crystal, space group, system, experiment, theory, remark, work function [eV]
TiTe2, No. 186, "two-dimensional (2D) nanosheet, 4-layer slab", "TiTe2 (1T-CdI2 type, P-3m1): work function = 5.5 eV ((001) face, very-low-energy electron diffraction)", LDA, doubtful: the result may have an error that comes from the set-up or the analysis, 5.19